DFT results

Q: What does r2SCAN give for W₃Sc₂Si₄ (Pnma)?
A: The shear elastic modulus is 112 GPa and the Young's modulus of elasticity is 280 GPa.

Q: What does r2SCAN+rVV10 give for SnLaO (P4/nmm)?
A: The total magnetic moment per atom is 0.00 μB/atom.

Task: estimate the r2SCAN result for Ga₂RhHf (Cmcm).
Answer: ρ 10.81 g/cc, energy relative to competing phases 34 meV atom⁻¹, atomization energy per atom 5.09 eV atom⁻¹ and DOS(EF) 0.39 per eV per atom

Task: estimate the r2SCAN, against HSE06's band edges result for the O interstitial in BeGeN₂ (Pna2₁).
Answer: donor CTL below the CB minimum 3.69 eV, acceptor charge transition level referenced to the VBM 3.32 eV and deepest defect level measured from the nearest band edge 1.71 eV

Q: What does HSE06 give for TbRbSe₂ (R-3m) (remark: 4f levels left out)?
A: The calculated energy gap is 2.69 eV.

Task: estimate the r2SCAN+rVV10 result for La3InBr3 (Pm-3m).
Answer: total magnetic moment per atom 0.00 μB/atom

Task: estimate the r2SCAN+rVV10 result for Sn₂₄Ge₇WTe₃₂ (R3m).
Answer: bulk modulus B0 38 GPa

Q: What does r2SCAN give for Pd₇La₃Ge₄(123) surface (Immm) (remark: on (123), S next to La, H to La and Pd)?
A: The activation barrier Ea for H₂S(ads) dissociation calculated with the r2SCAN functional is 0.04 eV and the energy of the H₂S dissociation transition state with the r2SCAN functional is -0.691 eV.

Measurements on Al2ZnO4 (Fd-3m) find a bulk modulus of 204 GPa (spinel, powder, 298 K, isothermal, 3rd-order Birch-Murnaghan fit, K' free, high-pressure X-ray diffraction), a shear modulus of 95.1 GPa (gahnite, Voigt-Reuss-Hill average, Brillouin scattering) and a Young's modulus of 230 GPa (ceramic).
Task: estimate the HSE06 result for Al₂ZnO₄ spinel.
Answer: bulk modulus K at the HSE06 level 212 GPa, shear modulus calculated with the HSE06 hybrid functional 111 GPa and elastic modulus E at the HSE06 level 283 GPa

Task: estimate the r2SCAN result for Ti40Ga10PN20 (Amm2) (no spin).
Answer: ρ 5.48 g/cc, atomization energy per atom 5.72 eV atom⁻¹ and DOS(EF) 0.502 per eV per atom

Q: What does r2SCAN give for Pd₈As₂Te (C2/m)?
A: The formation enthalpy is -0.34 eV atom⁻¹.

Task: estimate the r2SCAN result for HgV4O10 (C2/m).
Answer: ρ 4.80 g/cc, energy relative to competing phases -1 meV atom⁻¹, atomization energy per atom 5.49 eV atom⁻¹ and DOS(EF) 0.09 per eV per atom

Q: What does r2SCAN give for GaZr₂Si(110) surface (Amm2)?
A: The surface energy is 1.75 J m-2.

Q: What does r2SCAN give for Co₂SrGe₂ (I4/mmm)?
A: The volume per atom is 17.9 Å3/atom.

Task: estimate the LDA result for V8C7 (P4332).
Answer: formation enthalpy -0.64 eV atom⁻¹

Task: estimate the r2SCAN result for NbHoGe(001) surface (P4/nmm).
Answer: surface energy 1.01 J m-2

Task: estimate the r2SCAN+rVV10 result for Co2TaTe2 (Pnma).
Answer: exfoliation energy E_exf (dispersion term omitted) 4 meV/Å²

In experiments on La3Te4 (I-43d), the bulk modulus is 50 GPa (experimental value quoted in Table 1).
Task: estimate the r2SCAN+rVV10 result for Th3P4-type La₃Te₄.
Answer: bulk modulus B0 57 GPa

Task: estimate the r2SCAN result for SnPt₇ (Fm-3m).
Answer: volume per atom 15.8 Å3/atom

Q: What does r2SCAN give for NbTi₂O₆ (Cmmm)?
A: The bulk modulus B0 is 228 GPa.

Q: What does HSE06 give for MgZr(BO3)2 (R-3)?
A: The calculated Eg^dir is 6.19 eV.

Task: estimate the HSEsol result for SnPbTe₂ (P4/mmm).
Answer: total magnetic moment per atom 0.00 μB/atom

Task: estimate the HSE06 result for N₂H₈PtCl₆ (Fm-3m).
Answer: calculated energy gap 3.02 eV

Q: What does r2SCAN+rVV10 give for InAlN2 (Pmc21)?
A: The degree of flatness of the equilibrium particle shape is 1.029, the average surface energy γ_avg of the Wulff particle is 2.19 J m-2 and the energy of formation of a 5 nm nanocrystal is -0.650 eV atom⁻¹.